DFT results

Q: What does vdW-DF-C09 give for tetragonal ordered KTa0.5Nb0.5O3 (P4mm) (-1% (001) biaxial strain)?
A: The volume is 13 Å^3/atom.

Q: What does PET-OMAD-S (machine-learned potential) give for anti-CdI2-type dititanium monoxide (-4.5% (0001) biaxial strain)?
A: The volume is 11 Å^3/atom.

Q: What does GGA-PBEsol give for BaSr2Sn3O9 (P-3m1)?
A: The volume is 14 Å^3/atom.

Q: What does vdW-DF-C09 give for rhombohedral Zr3Ge3N8 (R3) (remark: doubtful: it relaxed to a cell whose proportions differ from the given one's by over 8%)?
A: The volume is 13 Å^3/atom.

Task: estimate the GGA-PBE result for GeSi2N4 (P21/m) (+0.5% biaxial strain in the (100) plane).
Answer: volume 11 Å^3/atom

Q: What does PET-OMAD-S (machine-learned potential) give for orthorhombic PbGe9 (Imm2) (under uniaxial strain of -4.5% in the [100] direction)?
A: The volume is 24 Å^3/atom.

In the lab, unstrained TiSe (P63/mmc) shows a volume of 17.06 Å³/atom (diffraction).
Task: estimate the GGA-PBEsol result for hexagonal TiSe (titanium(II) selenide) (P63/mmc) (-2.4% (0001) biaxial strain).
Answer: volume 16 Å^3/atom

Task: estimate the PET-OMat-S (machine-learned potential) result for hexagonal NbZrN2 (P-6m2) (under uniaxial strain of +1.5% in the [11-20] direction).
Answer: volume 12 Å^3/atom

Task: estimate the GGA-PBEsol result for cubic Cd2RuSc (Fm-3m).
Answer: volume 18 Å^3/atom

Q: What does EAM (force field) give for hexagonal NiCo3 (P-6m2)?
A: The volume is 11 Å^3/atom.

Q: What does rVV10 give for WAg (Cmmm) (at 5 GPa)?
A: The volume is 17 Å^3/atom.

As measured, unstrained Sn (I41/amd) has a volume of 27.05 Å³/atom (diffraction).
Q: What does PET-OMat-S (machine-learned potential) give for hexagonal diamond elemental tin (P63/mmc) (-3% (11-20) biaxial strain)?
A: The volume is 35 Å^3/atom.